Calculated properties

Compound & Space group & System & Method & Result & experiment \\
\hline
LiSr₃Pd & P1̄ & - & DFT (r2SCAN) & mass density 3.42 g/cm^3; energy relative to competing phases 28 meV atom⁻¹; cohesive energy (E_coh) 2.47 eV per atom; N(E_F) 0.57 per eV per atom & - \\
SrZnSnSe₄ & Ama2 & - & r2SCAN+rVV10 & mass density 4.99 g/cm^3; energy relative to competing phases 12 meV atom⁻¹; cohesive energy (E_coh) 3.65 eV per atom & SrZnSnSe4 (orthorhombic): density 5.009 g/cm³ (X-ray density) \\
SrHfP2 & R-3m & - & hybrid DFT (HSE06) & calculated band gap 0.00 eV & - \\
Lu₃CuO₆ & P1̄ & - & r2SCAN+U & volume per atom 12.2 Å³ per atom & - \\
AgCuGa2O4 & P-6m2 & - & DFT (r2SCAN) & mass density 6.81 g/cm^3; energy relative to competing phases 31 meV atom⁻¹; cohesive energy (E_coh) 4.44 eV per atom & - \\
Sc2GeO5 & C2/c & - & DFT (r2SCAN) & hole polaron level above the VBM 2.03 eV; stabilisation energy of the self-trapped hole relative to the delocalised hole 0.753 eV & - \\
HoTl₃ & Pm3̄m & treated as non-magnetic & DFT (r2SCAN) & volume per atom 26.1 Å³ per atom & HoTl3 (Pm-3m): volume 25.40 Å³/atom (diffraction) \\
B2 NiAl & - & - & DFT (r2SCAN) & volume per atom 11.7 Å³ per atom & volume 11.96 Å³/atom (diffraction) \\
BiSbTe3 & R3m & interstitial P & the study of a defect (r2SCAN+rVV10, against HSE06's band edges) & defect formation energy at mid-gap under the most favorable growth conditions 1.62 eV; interstitial formation energy at mid-gap (elemental reference) 1.62 eV & - \\
Ta₈Sn & Immm & - & DFT (r2SCAN) & shear modulus 59 GPa; E-modulus 160 GPa & - \\
ScTa3N6 & P21/m & - & DFT (r2SCAN) & E_form -1.34 eV per atom & - \\
Hf₂GaO & P6₃/mmc & - & DFT (r2SCAN) & magnetic moment per atom 0.00 μB/atom & - \\